Computed values

DFT-r2SCAN gives the (121) face of Al₂H₃F₃ [P1] a surface energy of 0.76 J/m2.
an independent-particle absorption spectrum (r2SCAN, shifted to HSE06's gap) gives CuSbTeSe [Cmc21] a computed height of the onset of absorption above the band gap of 0.07 eV, a birefringence at 589 nm of 0.127 and a refractive index at 589 nm of 4.12.
r2SCAN+D4 gives Li₄Cd₂P₂Se [P-3m1] a shear modulus of 33 GPa and a Young's modulus of 81 GPa.
DFT-r2SCAN predicts that the hafnium tin oxide HfSn₃O₈ [Pmmm] (temperature: 300, grain: 20) has a lattice thermal conductivity in its best direction at 300 K by the Boltzmann equation in r2SCAN of 44.36 W/(m K), a mean lattice thermal conductivity with one isotope of each element at 300 K by the Boltzmann equation in r2SCAN of 32.77 W/(m K), a share of the heat-carrying phonons' scattering that is by four-phonon collisions at 300 K by the Boltzmann equation in r2SCAN of 3.9 %, a free path beyond which half of the heat is carried at 300 K by the Boltzmann equation in r2SCAN of 67.0 nm, a lattice thermal conductivity along a at 300 K by the Boltzmann equation in r2SCAN of 24.79 W/(m K) and a lattice thermal conductivity along b at 300 K by the Boltzmann equation in r2SCAN of 26.18 W/(m K).
r2SCAN+rVV10 gives ordered CuTe₀.₂₅S₀.₇₅ [I-42m] a net magnetic moment of 0.00 μB/atom.
Boltzmann equation in r2SCAN+rVV10 predicts that the thorium copper phosphide ThCu₂P₂ [P-3m1] (temperature: 300, grain: 50) has a mean lattice thermal conductivity at 300 K by the Boltzmann equation in r2SCAN of 9.92 W/(m K), a lattice thermal conductivity in its worst direction at 300 K by the Boltzmann equation in r2SCAN of 5.58 W/(m K), a ratio of the best direction's lattice thermal conductivity to the worst's at 300 K by the Boltzmann equation in r2SCAN of 2.16, a mean width of the phonons, as a share of their frequency, at 300 K by the Boltzmann equation in r2SCAN of 0.79 %, a share of the lattice thermal conductivity that is tunnelling between modes at 300 K by the Boltzmann equation in r2SCAN of 0.70 % and a mean lattice thermal conductivity in r2SCAN with dispersion forces at 300 K in grains of 50 nm of 5.1 W/(m K).
In the lab, TaSbO4 (Pna21) shows a band gap of 3.7 eV (powder, diffuse reflectance). DFT-HSE06 gives TaSbO4 [Pna21] a computed least direct gap of 4.16 eV.
DFT-HSE06 gives LaBiTeO₆ [P2₁2₁2₁] a computed least direct gap of 4.66 eV.
r2SCAN+rVV10 predicts that CsBaGaSnTe4 [P21/c] has a bulk modulus of 20 GPa.
r2SCAN+D4 gives Sb₂Te₂S [R-3m] a formation energy of -0.19 eV/atom.
DFT-r2SCAN predicts that intermetallic MgIn₅Ga [Pbcm] has a width of the hyperbolic range of photon energy of 0.00 eV, a chroma C* of 0.0, a lightness L* of 96, a redness a* of 0.00, a yellowness b* of 0.0 and a least plasma energy over polarisations of 5.11 eV.
DFT-r2SCAN predicts that ScGaTi₂Sn₂Nb₂O₁₆ [P2] has a formation energy of -2.73 eV/atom.
When Zn2SiO4 (R-3) is measured, the linear thermal expansion coefficient is 2.95 10⁻⁶/K (298 to 773 K). DFT-PBEsol gives Zn2SiO4 [I-42d] a mean linear thermal expansion at 300 K in the full quasi-harmonic approximation by PBEsol of 2.2 10⁻⁶/K and a share of the positive part of the expansion at 300 K that modes with a negative Grüneisen parameter cancel, by PBEsol of 42 %.
r2SCAN+rVV10 predicts that the (121) face of AgInSiSe₄ [I-4] (remark: may be polar) has a surface energy of 0.68 J/m2.
r2SCAN+rVV10 gives the (101) face of Ca₄Al₂Ge₂O₁₀(O₂) [P1] (remark: may be polar) a surface energy of 1.42 J/m2.
r2SCAN+rVV10, from the Fermi surface gives the terbium hafnium sulfide Tb₃HfS₆ [Pnnm] a mean plasma frequency of 2.00 eV.
r2SCAN+U gives the cobalt chromium rhodium oxide CoCr₃RhO₁₂ [P-1] a volume of 14.6 Å³/atom.
a calculation of effective masses (r2SCAN on HSE06's structure, without spin-orbit coupling) predicts that Li₂AuPO₄ [Pmn2₁] has a density-of-states mass of the electrons of 0.74 mₑ, a density-of-states mass of the holes of 3.84 mₑ, a mean hole mass of 1.72 mₑ, an electrons' least distance to the next band, among the states near their edge of 1.36 eV, an electron mass in the lightest direction of 0.26 mₑ and an electron mass in the heaviest direction of 1.25 mₑ.
DFT-r2SCAN gives Ti3InC2 [P63/mmc] a net magnetic moment of 0.00 μB/atom.
r2SCAN+rVV10 gives Na₂SbAsSe₄ [P1] a density of 4.37 g/cm³, an energy above competing phases of 9 meV/atom and a cohesive energy of 3.05 eV/atom.
DFT-r2SCAN predicts that the molybdenum silicide Mo₂Si [P6₂22] has a density of 8.44 g/cm³, an energy above competing phases of 42 meV/atom, a cohesive energy of 5.64 eV/atom and a states at Fermi level of 0.57 per eV per atom.
When SrO2 (I4/mmm) is measured, the highest zone-centre phonon is 865 cm⁻¹ (powder, Raman). DFT-r2SCAN gives strontium peroxide [I4/mmm] (remark: without LO-TO splitting) a highest zone-center phonon frequency of 928 cm-1.
PBE0 predicts that the thorium hafnium oxide ThHf₂O₆ [C2/m] has a net magnetic moment of 0.00 μB/atom.
DFT-r2SCAN predicts that KAsP₂O₇ [P-1] has a volume of 13.6 Å³/atom.